DFT results

Q: What does HISS give for tetragonal Cr₄Ti₄C₃N (I4mm, no. 107)?
A: The DOS within ~0.4 eV of E_F is 0.245 states/eV per atom.

Q: What does r²SCAN give for rhombohedral Mo₆Ta (R3̄m, no. 166)?
A: The intrinsic resistivity at 300 K is 6.2 μΩ-cm.

Q: What does HSE give for tetragonal Cu₂PdFe (P4mm, no. 99) (+2% [100] uniaxial strain) (remark: doubtful: the run may have ended in a false, metastable or unconverged electronic or spin state)?
A: The DOS within ~0.2 eV of E_F is 0.344 states/eV per atom and the spin polarization near the Fermi level is -38.83 %.

Q: What does HSE give for triclinic ZnScRbBrCl₅ (P1, no. 1)?
A: The ρ is 2.720 g cm⁻³, the average nearest-neighbor distance is 2.590 Å, the unit cell dimension a is 6.482 Å, the b lattice parameter is 6.577 Å, the lattice constant c is 7.451 Å and the average distance d_avg from Br to the 2 nearest atoms is 2.639 Å.

Q: What does BLYP give for trigonal In₂Al₂PBi₃ (P3m1, no. 156) (with the lattice vectors of In₂Al₂PSb₃)?
A: The calculated bandgap energy is 0.00 eV.

Q: What does r2SCAN+D3(BJ) give for Pt3TeSSe4 (P3m1) (+2% biaxial strain in the (0001) plane, other dimensions held)?
A: The lowest zone-center optical phonon frequency (negative if imaginary) is 23.10 1/cm.

Task: estimate the HSE result for hexagonal ZnMgO₂ (P6̄m2, no. 187) (+1.6% [11̄00] uniaxial strain).
Answer: calculated minimum direct band gap 3.742 eV
Measurements on ZnMgO2 (alloy, P63mc) find a band gap of 4.5 eV (film).

Q: What does GGA-PBEsol give for SrPdAuSi2 (I-4m2) (+2.4% uniaxial strain along [110])?
A: The DOS within ~0.2 eV of E_F is 0.439 states/eV per atom, the E_strain is 2.409 meV per atom and the tension-positive uniaxial stress is 1.772 GPa.

Q: What does HSE give for tetragonal ZnCuY₄ (P4/mmm, no. 123)?
A: The atomic volume is 26.4 Å³ per atom.

Q: What does GGA-PBEsol give for rhombohedral CaGeTe₂ (R3̄m, no. 166)?
A: The lowest zone-center optical phonon frequency (negative if imaginary) is 78.42 1/cm, the mean electronic dielectric constant ε_∞ is 13.92 and the n_avg (long-wavelength limit, mean over directions) is 3.731.

Task: estimate the r²SCAN result for tetragonal InAg₅F₈ (I4̄, no. 82).
Answer: formation energy from the elements -1.63 eV per atom

Q: What does LDA give for trigonal Zn₂SeTe (P3m1, no. 156)?
A: The atomic volume is 24.4 Å³ per atom.

Task: estimate the LDA result for Ca2CdAs2 (Cmc21).
Answer: formation energy from the elements -1.00 eV per atom

Q: What does LDA give for orthorhombic Ga₄N₂AsSb (Pmm2, no. 25)?
A: The DOS within ~0.2 eV of E_F is 0.192 states/eV per atom.

Task: estimate the HSE result for VMo (P4/nmm) (2 + 2 superlattice).
Answer: DOS within ~0.4 eV of E_F 0.686 states/eV per atom

Task: estimate the HSE result for orthorhombic PdBe₂O₄ (Cmmm, no. 65).
Answer: calculated bandgap energy 3.47 eV

Task: estimate the HSE result for orthorhombic In₂MgBaGe (Imm2, no. 44).
Answer: atomic volume 27.6 Å³ per atom

Task: estimate the PET-OMAD-S (machine-learned potential) result for trigonal Al₂In₂NSb₃ (P3m1, no. 156).
Answer: atomic volume 26.6 Å³ per atom

Task: estimate the HSE result for Ca2LuS3 (P-3m1).
Answer: atomic volume 21.6 Å³ per atom

Task: estimate the LDA+U result for rhombohedral PbVO₂ (R3̄m, no. 166).
Answer: atomic volume 14.0 Å³ per atom

Q: What does PET-MAD-S 1.6+D3(BJ) (machine-learned potential) give for tetragonal Au₂BrI (P4̄2₁m, no. 113) (-1% [110] uniaxial strain)?
A: The E_strain is 0.176 meV per atom and the tension-positive uniaxial stress is -0.197 GPa.

Task: estimate the r2SCAN+D3(BJ) result for monoclinic Ti₂SSe₃ (Pm, no. 6) (+3% [100] uniaxial strain, lateral dimensions fixed).
Answer: lowest zone-center optical phonon frequency (negative if imaginary) -65.67 1/cm

Q: What does SevenNet-l3i5 (machine-learned potential) give for monoclinic Sn₄Au₄La₂SrBa (C2/m, no. 12)?
A: The compression modulus is 52 GPa.

Q: What does r2SCAN+rVV10 give for V2Mo2SSe7 (P3m1)?
A: The ρ is 6.010 g cm⁻³, the average nearest-neighbor distance is 2.488 Å, the unit cell dimension a is 3.299 Å, the lattice constant c is 25.75 Å and the average distance from the V site to its 6 nearest neighbors is 2.481 Å.

Q: What does r2SCAN+SOC give for tetragonal CuHf₂Ge (P4/mmm, no. 123)?
A: The DOS within ~0.2 eV of E_F is 0.691 states/eV per atom.

Task: estimate the r2SCAN+D3(BJ) result for monoclinic CuC₄N₂H₄Cl₂ (C2/m, no. 12) (under an applied pressure of 6 GPa).
Answer: unit cell dimension a 11.19 Å, b lattice parameter 6.699 Å, lattice constant c 3.399 Å, ρ 2.829 g cm⁻³, average nearest-neighbor distance 1.366 Å and shortest N–neighbor distance in the first coordination shell 1.331 Å
Experiment gives CuC4N2H4Cl2 (C2/m) a = 11.971, b = 6.849, c = 3.701 Å (single crystal, single-crystal X-ray diffraction, on the paper's own axes).

Q: What does PET-OMat-S (machine-learned potential) give for CdGeN2 (I-42d) (+1.6% biaxial strain in the (001) plane)?
A: The atomic volume is 13.7 Å³ per atom.

Task: estimate the GGA-PBEsol result for tetragonal Sc₂CuLiSe₄ (I4̄2m, no. 121).
Answer: formation energy from the elements -1.16 eV per atom

Q: What does rVV10 give for trigonal Sn₃S₂Se₄ (P3m1, no. 156)?
A: The c13 is 19.37 GPa, the c33 is 32.83 GPa, the c44 is 9.31 GPa and the isotropic Poisson ratio (VRH) is 0.283.

Q: What does optB88-vdW give for triclinic CaSrCl₂Br₂ (P1̄, no. 2)?
A: The formation energy from the elements is -2.61 eV per atom.

Task: estimate the HSE result for rhombohedral MgRh₃Sr₂ (R3̄m, no. 166).
Answer: atomic volume 19.9 Å³ per atom

Task: estimate the r²SCAN result for tetragonal ZnCu₄Ge₂ (P4/mmm, no. 123).
Answer: atomic volume 13.9 Å³ per atom